PET-OMAD-S (machine-learned potential) predicts that TaNb₄C₅ (P6̄m2, No. 187) has a lowest optical phonon at the zone centre (negative if imaginary) of 65.19 cm⁻¹.
SevenNet-0 (machine-learned potential) predicts that RuWMo₂ (Fm3̄m, No. 225) (remark: without LO-TO splitting) has a highest zone-center phonon of 112 cm⁻¹.
r2SCAN predicts that calcite-type AlBO3 (R-3c) has a volume of 7.9 Å³ per atom. In the lab, it shows a volume of 7.91 Å³/atom (diffraction).
PET-OMat-S (machine-learned potential) predicts that Mg₂Mn₂N (P4/mmm, No. 123) (uniaxially strained by +1.5% along [100]) (remark: not the ground state) has a volume of 14.3 Å³ per atom.
PET-OMat-S (machine-learned potential) predicts that NiCu7 (Fm-3m) has a shear modulus (Hill average) of 55.53 GPa, a Young's modulus (Hill average) of 148.5 GPa, an elastic constant C11 of 190.2 GPa, an elastic constant C12 of 133.1 GPa and an elastic constant C44 of 86.44 GPa.
PBE+D4 predicts that In5Te3S2 (I4/mmm) (-1.5% uniaxial strain along [100]) has a density of states within about 0.2 eV of the Fermi level of 0.386 states/eV per atom.
PET-MAD-S 1.6 (machine-learned potential) predicts that Sb4N3F3 (C2/m) has a volume of 15.6 Å³ per atom.
optB88-vdW gives half-Heusler TiCoSb (F4̄3m, No. 216) (uniaxially strained by -1.2% along [110]) an energy relative to the unstrained cell of 1.460 meV/atom and a uniaxial stress, positive in tension of -2.173 GPa.
r2SCAN gives MgZn₃Se₂Te₂ (Pm, No. 6) a density of 4.951 g/cm³, a mean distance to the nearest neighbour of 2.524 Å, a lattice constant a of 5.935 Å, a lattice constant b of 4.210 Å, a lattice constant c of 8.505 Å and a β of the conventional cell of 90.14 °.
rSCAN gives MgZn₄O₅ (R3m, No. 160) (remark: doubtful: it includes the strain energy of another functional's geometry) a formation energy of -1.91 eV per atom.
r2SCAN gives K₂CrMnF₁₀ (Pmc2₁, No. 26) a magnetic moment of 0.36 μB per atom.
PBE gives Hf₂N (P4₂/mnm, No. 136) (uniaxially strained by +2% along [001]) a lattice constant a of 5.320 Å, a lattice constant c of 3.319 Å, a density of 13.11 g/cm³, a mean distance to the nearest neighbour of 2.221 Å, a shortest distance from N to its first shell of neighbours of 2.221 Å and a longest distance from N to its first shell of neighbours of 2.265 Å.
rev-vdW-DF2 predicts that W₃MoSe₈ (Pmm2, No. 25) (biaxially strained by -1.5% in the (010) plane) has a calculated band gap of 0.94 eV.
PBE+D3(BJ) predicts that β-InSe (P63/mmc) has a calculated band gap of 0.37 eV. Experiment gives InSe (P63/mmc) a band gap of 1.34 eV (12 K, photoluminescence).
r2SCAN gives FeZn₄O₅ (P1, No. 1) a magnetic moment of 0.41 μB per atom.
r2SCAN gives CaF2-type NiSi₂ a volume of 13.0 Å³ per atom. Experiment gives it a volume of 13.17 Å³/atom (diffraction).
PBE+D3(BJ) gives VSClBr (Imm2, No. 44) a magnetic moment of 0.25 μB per atom.
r2SCAN predicts that Al3As2Sb (P3m1) has a lattice constant a of 4.121 Å, a lattice constant c of 20.40 Å, a density of 3.902 g/cm³, a mean distance to the nearest neighbour of 2.505 Å, a shortest distance from Sb to its first shell of neighbours of 2.593 Å and a longest distance from Sb to its first shell of neighbours of 2.670 Å.
r2SCAN gives Mn₃Ru₃Sn₂ (P4mm, No. 99) (at the lattice parameters of Mn₃Co₃Sn₂) a density of states within about 0.2 eV of the Fermi level of 0.795 states/eV per atom, a spin polarisation near the Fermi level of 0.43 % and a largest spin moment on one atom of 3.049 μB.
PBE+D3 predicts that AuCuIn₂Sn₄ (P3̄m1, No. 164) (biaxially strained by -0.8% in the (101̄0) plane) has a calculated band gap of 0.00 eV.
PBE+rVV10L predicts that Ir2GeSi (P21) (+1.5% biaxial strain in the (001) plane) has a calculated band gap of 0.00 eV.
PBE gives InAlAsSb (Pmm2) (-1% biaxial strain in the (001) plane) (remark: without LO-TO splitting) a highest zone-center phonon of 322 cm⁻¹.
PBEsol0 gives PbSb₂Te₄ (R3̄m, No. 166) (biaxially strained by +1.5% in the (0001) plane) a calculated band gap of 0.93 eV.
r2SCAN predicts that K3LaBr6 (Fm-3m) has a formation energy of -2.12 eV per atom.